Computed values

trigonal Sn3CuAu2 (P-3m1, No. 164) / PET-OMat-S (machine-learned potential) / average volume per atom 22.4 Å³ per atom
monoclinic lithium metaniobate (P21/c, No. 14), +1.5% uniaxial strain along [010] / PBEsol / average volume per atom 12.0 Å³ per atom [measured: unstrained LiNbO3 (R3c): volume = 10.61 Å³/atom (293 K, diffraction)]
cubic Cd3ZnO4 (P-43m, No. 215) / PBEsol / average volume per atom 15.1 Å³ per atom
CeCo2Ga2 (I4/mmm) / PET-OMat-S (machine-learned potential) / average volume per atom 16.7 Å³ per atom
hexagonal scandium monoarsenide (P63/mmc, No. 194), started as NiAs type / PBEsol / average volume per atom 20.5 Å³ per atom [measured: ScAs (Fm-3m): volume = 20.39 Å³/atom (diffraction)]
cubic cesium hexachloroplatinate(IV) (Fm-3m, No. 225), -0.75% uniaxial strain along [001] / SevenNet-l3i5 (machine-learned potential) / average volume per atom 32.6 Å³ per atom [measured: unstrained Cs2PtCl6 (Fm-3m): volume = 29.41 Å³/atom (diffraction)]
tetragonal TiZr2HfO8 (I-4, No. 82), +2% uniaxial strain along [001] / PET-OMat-S (machine-learned potential) / average volume per atom 11.4 Å³ per atom
trigonal Sc2AlLaO6 (P3m1, No. 156) / SevenNet-l3i5 (machine-learned potential) / average volume per atom 11.9 Å³ per atom
tetragonal FeZr2B2 (P4/mbm, No. 127) / MACE-MPA-0 (machine-learned potential) / average volume per atom 12.6 Å³ per atom
RbLiAu2 (P4/mmm) / BLYP / average volume per atom 25.5 Å³ per atom
tetragonal Ti5Se4 (I4/m, No. 87), +1.5% biaxial strain in the (001) plane / PBE / average volume per atom 18.7 Å³ per atom
trigonal Mo2W (P-3m1, No. 164), +1.2% biaxial strain in the (0001) plane / r²SCAN+rVV10 / average volume per atom 15.9 Å³ per atom
rock-salt indium mononitride (Fm-3m, No. 225), -1.5% biaxial strain in the (001) plane / GFN1-xTB (tight binding) / average volume per atom 14.0 Å³ per atom [measured: unstrained InN (P63mc): volume = 15.39 Å³/atom (diffraction)]
trigonal AlCrTiC (P-3m1, No. 164), +2% biaxial strain in the (0001) plane / PET-MAD-S 1.6 (machine-learned potential) / average volume per atom 12.7 Å³ per atom
orthorhombic Cd2Mg2SSeTe2 (Pmm2, No. 25), -0.5% biaxial strain in the (001) plane / r2SCAN / average volume per atom 29.7 Å³ per atom
hexagonal Bi2AuAgSr2 (P-6m2, No. 187) / PBE / average volume per atom 30.9 Å³ per atom
W3TeO12 (Cm), at 5 GPa / PET-MAD-S 1.6 (machine-learned potential) / average volume per atom 13.4 Å³ per atom
monoclinic ScLuSi2O7 (C2, No. 5), +1.5% biaxial strain in the (001) plane / MACE-MPA-0 (machine-learned potential) / average volume per atom 12.4 Å³ per atom
orthorhombic CdB4Si (Pmmm, No. 47) / PET-MAD-S 1.6 (machine-learned potential) / average volume per atom 10.2 Å³ per atom
Pb2ZrTiO6 (Pmm2) / vdW-DF / average volume per atom 14.8 Å³ per atom
trigonal GaIn3Sb4 (P3m1, No. 156), +1.5% biaxial strain in the (0001) plane / PET-MAD-S 1.6 (machine-learned potential) / average volume per atom 34.2 Å³ per atom
Ag5Cl3I2 (Immm), +1% biaxial strain in the (001) plane / GFN1-xTB (tight binding) / average volume per atom 24.7 Å³ per atom
Bi2Pd (I4/mmm), -2.4% uniaxial strain along [110] / PBE+D3(BJ) / average volume per atom 23.9 Å³ per atom [measured: unstrained Bi2Pd (I4/mmm): volume = 24.46 Å³/atom (diffraction)]
cubic caesium lead triiodide (Pm-3m, No. 221) / PBEsol / average volume per atom 48.6 Å³ per atom [measured: CsPbI3 (Pnma): volume = 44.51 Å³/atom (295 K, diffraction)]
orthorhombic HgCdTe2 (Pmc21, No. 26) / PET-OMAD-S (machine-learned potential) / average volume per atom 34.4 Å³ per atom
trigonal Mg4GeSiO8 (P3m1, No. 156) / r2SCAN / average volume per atom 10.7 Å³ per atom
monoclinic TiSi2O6 (C2, No. 5), -1.2% uniaxial strain along [010] / PBEsol / average volume per atom 13.4 Å³ per atom
hexagonal ZrCo6SiGe5 (P-6m2, No. 187), +1.5% uniaxial strain along [1-100] / PET-OMat-S (machine-learned potential) / average volume per atom 13.2 Å³ per atom
Ag2In (P63/mmc), at 6 GPa / AM05 / average volume per atom 17.8 Å³ per atom
orthorhombic AlGa3As4 (Pmm2, No. 25) / PET-OMat-S+D3(BJ) (machine-learned potential) / average volume per atom 22.9 Å³ per atom
TiPt7Si5Ge3 (Pm) / PBE / average volume per atom 16.2 Å³ per atom
YNbO4 (P21/c) / MACE-MPA-0 (machine-learned potential) / average volume per atom 13.6 Å³ per atom [measured: YNbO4 (C2/c): volume = 12.22 Å³/atom (diffraction)]